Calculated properties

[DFT-PBEsol] NbSbTe in P4/nmm: mass per unit volume = 8.251 g cm⁻³, ⟨dNN⟩ = 2.911 Å, lattice constant a = 4.171 Å, lattice parameter c = 7.919 Å, mean distance between the niobium site and the 9 closest atoms = 2.991 Å
[SevenNet-0 (machine-learned potential)] SrCu3Al2 in P6/mmm: lowest Γ-point phonon frequency excluding acoustic modes (imaginary reported as negative) = 66.44 cm-1
[G0W0+BSE] TiGeO₄ in C2/m: Eb^exc of the direct-exciton ground state = 0.780 eV, energy of the first bright exciton = 4.887 eV, threshold energy for strong absorption (10 per micrometer) = 4.726 eV, reflectance at 589 nm = 14.19 %, optical constant n at 589 nm = 2.209
[DFT-PBEsol] Cs2PdH6 in Fm-3m: incompressibility = 13 GPa
[PBEsol+DMFT] CoAl₃ in Immm: largest paramagnetic-state d-shell local moment at long times = 0.060 μ_B, highest instantaneous on-site magnetic moment of the d electrons = 1.300 μ_B, QP mass enhancement = 1.159
[DFT-PBEsol] 21H-SiC, (0001) plane strained biaxially by +2%: directionally averaged hole effective mass (harmonic mean) = 0.571 mₑ, E_strain = 14.70 meV atom⁻¹, average in-plane normal stress (+ tensile, − compressive) = 10.96 GPa [lab value: SiC (6H, P63mc): hole mass = 1 m_e (p-type, Hall measurements)]
[DFT-PBEsol] Ga₄Au₃PdY₂ in P4̄m2: incompressibility = 114 GPa
[DFT-PBEsol] Pd₂As in Cmc2₁, (001) plane strained biaxially by -3.6%: average volume per atom = 14.7 Å³/atom [lab value: unstrained Pd2As (Cmc21): volume = 14.98 Å³/atom (diffraction)]
[DFT-PBEsol] InK₂H₅ in P4/mmm: formation energy from the elements = -0.07 eV per atom
[rMGGAC] Hf3SnS5Se3 in P3m1: theoretical energy band gap = 1.09 eV
[PET-OMat-S (machine-learned potential)] Cu2NiSn in R3m: lowest Γ-point phonon frequency excluding acoustic modes (imaginary reported as negative) = 43.20 cm-1
[HSE06+D3(BJ)] C₁₂H₈AgN₅O₃ in C2, at 3 GPa: electron effective mass = 1.89 mₑ